Compound  Symmetry  System  measured  Method  Result
TiRu3Be8  P3m1  (0001) surface  -  DFT-r2SCAN  surface energy 2.5 J m-2
MnFeGe2  P2_1  (101) surface  -  DFT-r2SCAN  WF 4.6 eV
monoclinic InVO4  C2/m  (110) surface  -  DFT-r2SCAN  surface energy 0.5 J m-2
CaTe3O8  C2/c  -  -  DFT-r2SCAN  shear modulus 46 GPa; E 112 GPa
RbKSiO3  C2/m  -  -  DFT-r2SCAN  ρ_calc 3.24 g/cm3; energy above the lowest-energy combination of other phases 21 meV per atom; E_coh per atom 4.96 eV per atom
Ag2MnF6  P-3  (0001) surface  -  r2SCAN+U  E_vac − E_VBM 7.1 eV
MnNi3Ge2  P6_3/mmc  -  -  DFT-r2SCAN  ρ_calc 8.41 g/cm3; energy above the lowest-energy combination of other phases 29 meV per atom; E_coh per atom 4.43 eV per atom; total density of states (TDOS) at EF 0.56 per eV per atom
ordered Mg0.2Zn0.8Te  P3m1  -  -  r2SCAN+rVV10  E_f -0.6 eV per atom
Sc3OsCu2  P-3m1  -  -  DFT-r2SCAN  bulk modulus K 118 GPa
V2GaN MAX phase  -  (10-13) surface  -  DFT-r2SCAN  WF 4.2 eV
copper metagermanate  P2_1/c  -  CuGeO3 (Pmma): volume 11.98 Å³/atom (diffraction)  r2SCAN+U  mean atomic volume 10 Å³/atom
AgMgGaTe3  Cc  -  -  DFT-r2SCAN  shear modulus 15 GPa; E 41 GPa
Zr6MnBi2  P-62m  -  -  DFT-r2SCAN  magnetic moment per atom 0.0 μ_B/atom
LaNi4Si  Cmmm  (131) surface, ISPIN = 1  -  DFT-r2SCAN  surface energy 1.6 J m-2
Mn3WO6  R-3  transition: either  -  HSE06 fit to orders  Curie–Weiss temperature ΘCW from a spin-model fit to HSE06 energies of magnetic orders -113 K
antiperovskite Mg3SbN  -  -  -  r2SCAN+rVV10  shear modulus 70 GPa; E 166 GPa